Calculated properties

NiAs-type NbS (P63/mmc), started as NiAs type | PET-MAD-S 1.6 (machine-learned potential) | formation energy -1.1 eV/atom
D022 TaPd3, at 5 GPa | r2SCAN-L | density of states within about 0.2 eV of the Fermi level 0.360 states/eV per atom | mean Fermi velocity 5.314 10⁵ m/s
As2 Cd1 Rb2 Zn1 (P-4m2), on the lattice of Cs2ZnCdAs2 | DFT-HSE06 | mean distance to the nearest neighbour 2.996 Å | mean distance from the Rb site to its 18 nearest neighbours 4.104 Å
CsSnSb (P63mc) | vdW-DF-C09 | volume 40 Å³/atom
Ba1 Sn1 (P6_3/mmc), on the lattice of BaBi | DFT-HSE06 (remark: doubtful) | density of states within about 0.2 eV of the Fermi level 0.986 states/eV per atom
6H-barium ruthenium trioxide | BEEF-vdW (remark: doubtful: it includes the strain energy of another functional's geometry) | formation energy -1.9 eV/atom
Fe3InSn2 (P6/mmm), at 16 GPa | DFT-PBEsol | net magnetic moment 0.0 μB/atom
Cr2 Ta1 (P6_3/mmc) | DFT-PBEsol | formation energy -0.1 eV/atom; vs experiment: Cr2 Ta1 (Fd-3m): formation enthalpy = -27 kJ/mol (at 298 K, from earlier thermochemical measurements)
In1 Nb1 Ru1 Sc1 (P4mm), +1.6% uniaxial strain along [100] | DFT-HSE06 | density of states within about 0.2 eV of the Fermi level 0.493 states/eV per atom | mean Fermi velocity 4.331 10⁵ m/s
Hf1 O6 Ta1 V1 (P4_2nm) | DFT-PBEsol | net magnetic moment 0.2 μB/atom
Al1 B4 N1 P4 (R3m), at 5 GPa | HISS | calculated band gap 0.0 eV
C10H6F2N4 (P-1) | DD-PBE0 | calculated band gap 3.8 eV
Cs1 N2 V1 (Fd-3m), +1% uniaxial strain along [110], other dimensions held | DFT-HSE06 | mean distance to the nearest neighbour 2.206 Å | shortest distance from N to its first shell of neighbours 1.796 Å | longest distance from N to its first shell of neighbours 1.802 Å
Sr5Ag (P4/mmm), +1% biaxial strain in the (100) plane | TM | density of states within about 0.2 eV of the Fermi level 1.210 states/eV per atom
Ba1 N2 Zr1 (R-3m) | HISS (remark: doubtful) | calculated band gap 0.8 eV; vs experiment: Ba1 N2 Zr1 (P4/nmm): band gap = 1.97 eV (polycrystal, optical absorption edge)
Mn4Co8SnPb3 (Pm-3m) | DFT-PBEsol | net magnetic moment 1.3 μB/atom
Co3 Rh1 (P-6m2), +1% uniaxial strain along [0001] | r2SCAN+rVV10 | net magnetic moment 1.5 μB/atom
Ca4CuO5 (I4/m), on the lattice of Ca4AgO5 | DFT-PBEsol | net magnetic moment 0.1 μB/atom
Ca1 Cu1 H6 Ti1 (F-43m) | AM05 | calculated band gap 0.0 eV
barium tungsten oxide (BaWO4) (I4_1/amd) | GW (G0W0 from r2SCAN) | calculated band gap 7.1 eV
O2 S1 Sb1 Zr4 (P-6m2), +0.75% shear strain between [0001] and [1-100] | DFT-r2SCAN | mean distance to the nearest neighbour 2.422 Å | shortest distance from Sb to its first shell of neighbours 2.950 Å | longest distance from Sb to its first shell of neighbours 2.974 Å
Zr5Te4 (I4/m), +2% uniaxial strain along [100] | DFT-r2SCAN | lattice constant c 3.867 Å | density 6.967 g/cm³ | mean distance to the nearest neighbour 2.955 Å | shortest distance from Te to its first shell of neighbours 2.935 Å | longest distance from Te to its first shell of neighbours 3.102 Å | mean transverse strain -0.667 %; vs experiment: unstrained Zr5Te4 (I4/m): a = 10.766, c = 3.842 Å (293 K, diffraction)
Cu12 Fe1 In3 (P4/mmm), +4.5% uniaxial strain along [100] | DFT-r2SCAN (remark: doubtful) | energy relative to the unstrained cell 3.033 meV/atom
Au6 Ge1 In1 (Pmmm) | DFT-PBEsol | density of states within about 0.4 eV of the Fermi level 0.338 states/eV per atom | energy relative to the I4/mmm order 7.563 meV/atom